DFT results

Task: estimate the DFT (PBEsol) result for the (11-20) surface of Co2AgCu in R3m (7.8 Å film).
Answer: density of states within about 0.2 eV of the Fermi level 0.729 states/eV per atom, spin polarisation near the Fermi level -49.53 % and largest spin moment on one atom 1.858 μB

Q: What does SevenNet-0 (machine-learned potential) give for Hf6CuZn5 in Immm?
A: The bulk modulus is 121 GPa.

Task: estimate the MVS result for the (11-20) surface of Al2PAs in P-6m2 (5.5 Å film).
Answer: ionization potential 6.0 eV

Task: estimate the DFT (r2SCAN) result for a Ca substitutional on Mg in Mg2NiAl3 in P63/mmc, no. 194 (8.33% Ca).
Answer: density of states within about 0.4 eV of the Fermi level 0.291 states/eV per atom

Q: What does DFT (LDA) give for the (100) facet of MoAlSb in I4mm, no. 107 (8.6 Å film) (remark: doubtful: it includes the strain energy of another functional's geometry)?
A: The surface energy is 2.2 J/m².

Task: estimate the hybrid DFT (HSE06) result for a W substitutional on Mo (site 3 of 3) in a sheet of TaMo3ReS10 (1 in 6).
Answer: electron affinity 4.5 eV

Q: What does DFT (r2SCAN) give for an Ag substitutional on Ru in modified-fluorite ruthenia (1 in 8)?
A: The lattice constant a is 4.882 Å, the mean distance from the doped site to its 6 nearest neighbours is 2.186 Å and the change in volume per atom is 2.679 %.

Task: estimate the r2SCAN+D3(BJ)-ATM result for Fr2ThI6 in P-3m1.
Answer: volume 49 Å³ per atom

Task: estimate the SevenNet-0 (machine-learned potential) result for Cs2Na2MgCd3Sb4 in Cm.
Answer: volume 35 Å³ per atom

Q: What does hybrid DFT (HSE06) give for a Cr substitutional on Pt in HfZrPtSe6 in Cm, no. 8 (16.7% Cr)?
A: The largest spin moment on one atom is 3.103 μB.

Task: estimate the DD-RSH-CAM result for a La substitutional on Sc in hexagonal delafossite ScCuO2 (1 in 8).
Answer: calculated widest gap near the Fermi level 4.325 eV and calculated gap between filled and empty levels 4.325 eV
In experiments on undoped ScCuO2 (3-layer polytype, R-3m), the optical gap is 3.88 eV (powder, UV-vis absorption spectra).

Task: estimate the PET-OMat-S (machine-learned potential) result for the (100) facet of Pd5Au2Sb in I4/mmm, no. 139 (8.2 Å film).
Answer: surface energy 1.1 J/m²

Q: What does r2SCAN+SOC give for the (11-20) facet of GeSi3C in R-3m, no. 166 (3.6 Å film) (remark: doubtful: it includes the strain energy of another functional's geometry)?
A: The surface energy is 0.9 J/m².

Q: What does BEEF-vdW give for the (10-10) facet of PdAuIn2 in P-3m1, no. 164 (3.6 Å film) (remark: doubtful)?
A: The work function is 4.2 eV.

Task: estimate the DFT (r2SCAN) result for a neutral Cu interstitial in BeP2 in P21/c (24-atom cell).
Answer: largest shift of a host atom 0.085 Å

Q: What does DFT (r2SCAN) give for MgAl2SnO6 in R3, no. 146?
A: The mean electron mass is 0.40 electron masses.